Simulation summary

| formula | space group | case | functional | remark | highest zone-center phonon frequency [cm-1] | expt. |
|---|---|---|---|---|---|---|
| Ta3Cu | Pm-3m | - | PET-OMat-S (machine-learned potential) | without LO-TO splitting | 190 | - |
| RbCl | Pm-3m | - | DFT (PBEsol) | without LO-TO splitting | 100 | RbCl (Fm-3m): highest zone-centre phonon = 118 cm⁻¹ (film, far-infrared transmission) |
| cubic BST50 | Fm-3m, No. 225 | -1.5% uniaxial deformation along [111] | rigid-ion Morse (force field) | without LO-TO splitting | 825 | - |
| beta-Si3N4 | P63/m | +1.2% biaxial strain in the (0001) plane | MACE-MPA-0+D3(BJ) (machine-learned potential) | without LO-TO splitting | 975 | unstrained Si3N4 (beta, P63/m): highest zone-centre phonon = 1045 cm⁻¹ (ceramic, 300 K, micro-Raman) |